Computed values

| Crystal | Space group | Case | Method | Remark | Result | observed |
|---|---|---|---|---|---|---|
| H2MnO2 | - | two-dimensional (2D) nanosheet, biaxial in-plane strain ε = +2% | r2SCAN | - | ionization potential 2.29 eV | - |
| GaAl3N4 | P-4m2 | at 5 GPa | PBEsol | - | volume 10.4 Å³ per atom | - |
| TaVS5 | I4mm | under 2 GPa | PBEsol | - | change in volume -3.552 % | - |
| GeSi5N8 | Pm | -1% uniaxial strain along [010] | PBEsol | - | volume 10.7 Å³ per atom | - |
| InGa5N2As4 | Pm | - | PET-OMAD-S (machine-learned potential) | - | energy of formation -0.15 eV per atom | - |
| Ag5CuSn2 | P2_1/m | +2.4% [001] uniaxial strain | PBEsol | - | volume 17.6 Å³ per atom | - |
| Cd3Sc2SiO8 | Cm | - | LDA | - | mean distance from the Sc site to its 5 nearest neighbours 2.006 Å | - |
| SrSnF4 | R-3m | - | SevenNet-l3i5 (machine-learned potential) | - | energy of formation -3.12 eV per atom | - |
| NiCu3 | Cmmm | - | PBEsol | - | volume 11.2 Å³ per atom | - |
| Cd4SSe2Te | P3m1 | (0001) in-plane biaxial strain of +1% | PBEsol | - | energy relative to the unstrained cell 1.100 meV/atom; mean in-plane stress, positive in tension 0.752 GPa | - |
| SiGe | I-4m2 | - | PET-OMat-S (machine-learned potential) | without LO-TO splitting | top optical phonon 242 cm⁻¹ | Si0.5Ge0.5 (diamond-type random alloy, Fd-3m): highest zone-centre phonon = 490 cm⁻¹ (film, 300 K, Raman scattering) |
| Fe3Co4Pt | Cmmm | - | MACE-MPA-0 (machine-learned potential) | - | lowest optical phonon at the zone centre (negative if imaginary) 67.28 cm⁻¹ | - |
| MgZnO2 | P4/mmm | ε = +3% along [110], all other strain components zero | PET-OMat-S (machine-learned potential) | - | energy relative to the unstrained cell 5.679 meV/atom; uniaxial stress, positive in tension 5.784 GPa | - |
| Si2CGe | R3m | - | WC | - | energy of formation 0.34 eV per atom | - |
| h-magnesium oxide | - | (11-20) in-plane biaxial strain of -1.6% | rigid-ion Morse (force field) | - | lowest optical phonon at the zone centre (negative if imaginary) 253.7 cm⁻¹ | - |
| zinc tin antimonide | I-42d | - | r2SCAN | - | volume 31.6 Å³ per atom | - |
| ZnSiO3 | R32 | +1.2% uniaxial strain along [0001] | LDA | - | volume 8.7 Å³ per atom | unstrained ZnSiO3 (C2/c): volume = 11.05 Å³/atom (diffraction) |
| SrCdZnAs2 | P3m1 | - | PBEsol+U | - | calculated band gap 0.21 eV | - |
| GaBCO | - | two-dimensional (2D) nanosheet, with the lattice vectors of AlBCO | PBEsol | - | mean distance to the nearest neighbour 1.739 Å; height between the outermost atoms 2.981 Å; mean distance from the Ga site to its 4 nearest neighbours 1.889 Å | - |
| Al2SeTe2 | R-3m | - | r2SCAN+rVV10 | - | density of states within about 0.2 eV of the Fermi level 0.218 states/eV per atom | - |
| KBiHf2O6 | I-42m | - | PBEsol | - | energy of formation -2.76 eV per atom | - |
| Cu3Zn2Al5 | Cm | +2.4% [001] uniaxial strain | PET-OMAD-S (machine-learned potential) | - | energy relative to the unstrained cell 1.758 meV/atom; uniaxial stress, positive in tension 1.559 GPa | - |
| InAlN2 | P3m1 | - | GW (G0W0 from PBE) | - | calculated smallest direct gap 2.023 eV | Al0.5In0.5N (alloy, wurtzite, P63mc): optical gap = 2.56 eV (film, sputtered on sapphire, degenerate n-type 10^20-10^21 cm-3, Burstein-Moss shifted) |
| B31 nickel monosilicide | - | - | LDA | - | density of states within about 0.2 eV of the Fermi level 0.249 states/eV per atom | - |